Formula, Symmetry, Case, Theory, Remark, Result, experiment
InB3As4, No. 215, -, PBEsol, -, volume 17 A^3/atom, -
HfGeO4, No. 65, -, GW (G₀W₀@PBEsol), -, theoretical E_g (direct) 3.591 eV, -
PbMg5S3Se3, Cm, -, MS2, doubtful, directionally averaged hole effective mass (harmonic mean) 1.216 m0, -
Ag2Cu3InSn2, No. 6, -, MACE-MPA-0 (machine-learned potential), -, lowest optical-branch frequency at the BZ center (negative for an imaginary mode) 34.81 cm⁻¹, -
hexagonal InN, -, +2% isotropic strain within the (10-10) plane, GFN1-xTB (tight binding), -, "ΔE vs. the undeformed cell 5.408 meV atom⁻¹; average in-plane normal stress (+ tensile, − compressive) 2.450 GPa", -
CoFeNi2, No. 99, -, r2SCAN, -, formation enthalpy 0.0 eV per atom, -
KCo2Se2, No. 139, 1.5 GPa, r2SCAN, -, net spin moment 0.8 μB/atom, -
Ba3In2O6, No. 139, under uniaxial strain of +2.4% in the [001] direction, SCAN, -, theoretical electronic band gap 1.3 eV, "unstrained Ba3In2O6 (tetragonal, I4/mmm): band gap 2.8 eV (powder)"
ordered Sn0.5Ge0.5S2, -, 2D sheet, HSE06, -, theoretical electronic band gap 1.8 eV, -
NiCdGa4Bi4, C222, at 4.5 GPa, PBE, -, theoretical electronic band gap 0.0 eV, -
ordered Sn0.5Ge0.5, No. 194, -, PET-OMat-S (machine-learned potential), -, total energy with respect to the I-4m2 structure 24.60 meV atom⁻¹, -
MgTiO3, No. 221, -, WC, -, volume 11 A^3/atom, MgTiO3 (R-3): volume 10.25 Å³/atom (diffraction)
Cu4Cd4AsP3, P-43m, -, PBE, -, volume 19 A^3/atom, -
Si2GeO6, No. 21, "(010)-plane biaxial strain: +2%, cell clamped out of plane", mBJ, doubtful, directionally averaged hole effective mass (harmonic mean) 3.917 m0, -
MoReTe4, No. 187, -, LDA, -, mean density of states in a window of roughly ±0.2 eV centred on E_F 0.649 states/eV per atom; maximum local spin moment 0.000 Bohr magnetons, -
Ru3Rh, P-6m2, -, PBEsol, -, formation enthalpy 0.0 eV per atom, -
ZrTa5C6, P-3m1, -, PBE, -, a-axis length 3.191 Å; cell parameter along the c axis 15.64 Å; mass density 12.86 g/cm^3; mean nearest-neighbour distance 2.247 Å; distance from tantalum to the closest atom in its first coordination shell 2.231 Å; longest Ta bond length in the first coordination shell 2.252 Å, -
KSnSb, P63mc, -, r2SCAN, without LO-TO splitting, maximum zone-center phonon frequency (no LO-TO splitting) 178 cm⁻¹, -
HfMoN2, P-6m2, -, PET-OMAD-S (machine-learned potential), -, lowest optical-branch frequency at the BZ center (negative for an imaginary mode) 144.1 cm⁻¹, -
GeSiN2O, No. 4, under uniaxial strain of -2% in the [010] direction, PBEsol, -, volume 13 A^3/atom, -
CdMgGa4O8, No. 216, +2% isotropic strain within the (001) plane, PBEsol, -, volume 11 A^3/atom, -
CaCdCl4, No. 12, -, PBE+D3(BJ), -, theoretical E_g (direct) 3.825 eV, -
ordered PtS0.5Te0.5, -, "2D sheet, ε = +1% along the shortest lattice translation, zero transverse strain", PBEsol, -, mean nearest-neighbour distance 2.453 Å; thickness d from the bottommost to the topmost atom 3.836 Å; distance from tellurium to the closest atom in its first coordination shell 2.579 Å; longest Te bond length in the first coordination shell 2.580 Å, -
GeCrTe3, -, 2D sheet, PW91, -, maximum local spin moment 3.458 Bohr magnetons, -